1. chalcopyrite BeSiN2 [I-42d], -1.2% uniaxial strain along [001]: PET-OMat-S+D3(BJ) (machine-learned potential) total energy per atom referenced to zero strain 1.116 meV/atom, uniaxial stress (+ tensile, − compressive) -3.604 GPa
2. AuScSn [F-43m, #216], in the unit cell of LuAuSn: PBE (remark: doubtful: the gap is so narrow that the bands may be crossed or inverted) calculated lowest direct band-gap energy E_dir 1.145 eV
3. cadmium selenide [Fm-3m, #225]: optB88-vdW average band velocity magnitude at E_F 4.130 10⁵ m/s
4. lithium nitride hydride [I4_1/a, #88]: PBE+D3 atomic volume 9.4 Å³ per atom [expt.: volume = 9.79 Å³/atom (293 K, diffraction)]
5. ordered KTa0.5Nb0.5O3 [Pmm2, #25]: PBE atomic volume 13.2 Å³ per atom
6. FeIn2MnO6 [P-6m2, #187]: CHGNet 0.3.0 (machine-learned potential) K_0 138 GPa
7. CoNiRu [I4mm, #107]: LDA (remark: doubtful) magnetic moment per atom 0.31 μ_B/atom
8. ordered W0.5Mo0.5Te2, two-dimensional crystal, under an in-plane biaxial strain of +0.8%: PET-MAD-S 1.6 (machine-learned potential) min. optical phonon freq. at Γ (imag. as negative) 65.40 cm⁻¹
9. TaMnB2 [Amm2], +0.75% biaxial strain in the (010) plane: PBEsol density of electronic states g(E) within roughly 0.2 eV on either side of the Fermi level 0.530 states/eV per atom, average band velocity magnitude at E_F 3.048 10⁵ m/s, spin polarisation of the electronic states near the Fermi level 34.91 %, maximum atom-resolved spin moment 1.735 Bohr magnetons, total energy per atom referenced to zero strain 1.544 meV/atom, half-trace of the in-plane stress tensor (compression negative) 3.713 GPa
10. cubic perovskite rubidium lead trichloride, under an applied pressure of 1 GPa: r2SCAN a-axis length 5.578 Å, density 3.817 g/cc, average nearest-neighbour interatomic distance 3.020 Å, d_min(Cl–first shell) 2.789 Å, maximum first-shell bond length around chlorine 2.789 Å, ΔV/V_0 -3.654 %
11. Al2Mg3N4 [C2/c, #15], +2% (100) biaxial strain: PBE calculated lowest direct band-gap energy E_dir 2.492 eV
12. AgIn2SbSn2 [P-6m2, #187]: PET-OMat-S (machine-learned potential) E_f 0.06 eV per atom